| formula | symmetry | case | theory | result | measured |
|---|---|---|---|---|---|
| rhombohedral HgIn₄As₄Se | R3m | - | r²SCAN+rVV10 | theoretical band gap 0.00 eV | - |
| orthorhombic BiSeCl | Pnma | - | AMSET (on r²SCAN's bands) | mobility of electrons in the photodiode 8.2 cm²/(V s); mobility of holes in the photodiode 2.0 cm²/(V s) | - |
| tetragonal Mg-Ag compound Mg₃Ag₂ | I4/mmm | - | r2SCAN | formation energy -0.18 eV per atom | - |
| orthorhombic ZnSiAsP | I2₁2₁2₁ | - | G₀W₀@r²SCAN (with r²SCAN's spin-orbit coupling added) | theoretical least direct gap by G0W0 with spin-orbit coupling 1.96 eV; theoretical excess of the least direct gap over the band gap by G0W0 with spin-orbit coupling 0.04 eV | - |
| rhombohedral Zr-Bi compound Zr₅Bi | R32 | - | r²SCAN, from the optical spectrum | plasma energy of the free electrons 2.49 eV | - |
| orthorhombic SiS | Cmcm | - | B3LYP | formation energy -0.49 eV per atom | - |
| rhombohedral NiTiF₆ (nickel titanium fluoride) | R3̄ | - | r²SCAN+U | theoretical least direct gap 4.13 eV | - |
| trigonal ordered Hg₀.₅Zn₀.₅S | P3m1 | - | HSE06 | magnetic moment 0.00 μB per atom | - |
| rhombohedral La₂ZnNiO₆ (lanthanum zinc nickel oxide) | R3̄ | compare: mixture | LDA against the same mixture relaxed again | energy in LDA above the mixture of its competing phases -46 meV per atom | - |
| orthorhombic Li₅MnF₈ (lithium manganese fluoride) | Cmmm | - | r²SCAN+U | lowest optical vibration at Γ 47 cm⁻¹ | - |
| Y2Ga | Pnma | (001) surface | r²SCAN+rVV10 | work function 3.16 eV | - |
| monoclinic ordered PbZr₀.₆Ti₀.₄O₃ | Cm | - | r²SCANh, of the electrons alone, at long wavelengths | birefringence 0.096; refractive index 2.355 | PbZr0.6Ti0.4O3 (alloy, R3m): refractive index = 2.45 (film, at 800 nm, ellipsometry) |
| tetragonal Sr-Zn-Bi compound SrZnBi₂ | I4/mmm | - | r²SCAN+rVV10 | formation energy -0.54 eV per atom | - |
| MgZnS2 | Pna21 | temperature: 300 | r²SCAN+rVV10 | lattice thermal conductivity in its best direction at 300 K by the Boltzmann equation in r2SCAN 13.48 W/(m K); mean lattice thermal conductivity with one isotope of each element at 300 K by the Boltzmann equation in r2SCAN 13.23 W/(m K); share of the heat-carrying phonons' scattering that is by four-phonon collisions at 300 K by the Boltzmann equation in r2SCAN 9.3 %; free path beyond which half of the heat is carried at 300 K by the Boltzmann equation in r2SCAN 195.0 nm; lattice thermal conductivity along a at 300 K by the Boltzmann equation in r2SCAN 12.30 W/(m K); lattice thermal conductivity along b at 300 K by the Boltzmann equation in r2SCAN 12.65 W/(m K) | - |
| orthorhombic Ni-Zn-Al compound Ni₅ZnAl₂ | Cmmm | - | r2SCAN | root-mean-square Fermi velocity 4.39 10⁵ m/s; plasma frequency along a 3.96 eV; plasma frequency along b 2.68 eV; plasma frequency along c 2.92 eV | - |
| monoclinic LaGaTe₂ (lanthanum gallium telluride) | P2₁/m | - | r²SCAN+rVV10 | bulk modulus 51 GPa | - |
| orthorhombic VCoGe (vanadium cobalt germanide) | Pnma | - | r2SCAN | largest atomic moment 1.51 μB; magnetisation 0.00 T; size of the spin polarisation at Fermi level 0.00 %; lead of parallel spins over the best other order -36 meV per magnetic atom | - |
| tetragonal Y₂SiSe | I4₁/amd | - | HSE06 | theoretical band gap 0.00 eV | - |
| tetragonal ordered In₀.₅Ga₀.₅N | I4̄2d | - | r2SCAN | density 6.62 g/cm³; energy above competing phases 33 meV/atom; cohesive energy 4.05 eV/atom | - |
| cubic Sc-Pd-Cu compound ScPdCu₄ | F4̄3m | - | r2SCAN | London penetration depth without defects in r2SCAN, with any correction for spin-orbit coupling 47 nm; coherence length without defects in r2SCAN, with any correction for spin-orbit coupling 2656 nm; product of λ and the phonons' mean square energy 150.2 meV²; logarithmic mean energy of the phonons that couple in r2SCAN, with any correction for spin-orbit coupling 17.3 meV | - |
| tetragonal Ta-W compound Ta₅W₄ (211) | I4/mmm | - | r²SCAN+rVV10 | work function 4.41 eV | - |
| Ge2MoO6 | C2/c | - | r²SCAN+U+rVV10 | bulk modulus 75 GPa | - |
| orthorhombic Na₂PtSe₂ (sodium platinum selenide) | Cmc2₁ | (010) facet | r²SCAN+rVV10 | surface energy 0.63 J/m² | - |
| tetragonal ordered CdGe₀.₅Si₀.₅As₂ | I4̄ | - | r2SCAN | magnetic moment 0.00 μB per atom | - |